DFT results

Q: What does MS0 give for SrZrV2O8 [P-3m1]?
A: The calculated bandgap energy is 3.57 eV.

Task: estimate the Tersoff (force field) result for ZnO [F-43m] (-1.6% uniaxial strain along [110]) (remark: without LO-TO splitting).
Answer: highest-frequency Γ mode without LO–TO splitting 680 1/cm
Experimentally, unstrained ZnO (P63mc) has a highest zone-centre phonon of 551.7 cm⁻¹ (single crystal, 10 K, inelastic neutron scattering).

Q: What does MACE-MPA-0 (machine-learned potential) give for ordered Mg0.4Hg0.2Zn0.4O [R3m]?
A: The formation enthalpy is -1.76 eV per atom.

Q: What does r2SCAN+SOC give for Hg3Se2Te [P3m1]?
A: The volume is 31.2 A^3/atom.

Task: estimate the PET-OMat-S (machine-learned potential) result for LiRh2In [Fm-3m].
Answer: formation enthalpy -0.30 eV per atom

Task: estimate the r2SCAN+D3(BJ)-ATM result for Ru2Ga2Ge [P-3m1].
Answer: D(E) averaged from about 0.2 eV below to about 0.2 eV above EF 0.467 states/eV per atom

Task: estimate the PBEsol result for CsCl-type ScPt.
Answer: D(E) averaged from about 0.2 eV below to about 0.2 eV above EF 0.631 states/eV per atom, average Fermi velocity 6.923 10⁵ m/s, Hill-averaged shear modulus GH 44.37 GPa, E_VRH 121.4 GPa, C11 191.0 GPa and C12 133.6 GPa

Task: estimate the MACE-MPA-0 (machine-learned potential) result for In3IrAu2 [P4/mmm] (remark: doubtful: it relaxed to a cell whose proportions differ from the given one's by over 8%).
Answer: formation enthalpy -0.06 eV per atom

Task: estimate the PBEsol result for KTlPb2Br6 [R3].
Answer: electron effective mass 0.70 m_0

Q: What does PET-OMat-S (machine-learned potential) give for Sc3NiZn2 [P4/mmm]?
A: The minimum optical phonon frequency ω_min at the Γ point (imaginary modes negative) is 95.36 1/cm.

Q: What does PBEsol give for ScZn2SbSO5 [P1]?
A: The hole conductivity effective mass (directional harmonic mean) is 1.170 m_0, the Hill-averaged shear modulus GH is 62.84 GPa, the E_VRH is 165.3 GPa, the highest phonon frequency at q = 0 for the cell used in the calculation is 644.7 1/cm, the ΔH_mix relative to ScZn2SbO6 (R3) and ScZn2SbS6 (R3) is 49.94 meV atom⁻¹ and the ν_VRH is 0.316.

Q: What does DD-r2SCANH give for RbNaO [R-3m]?
A: The calculated bandgap energy is 2.83 eV.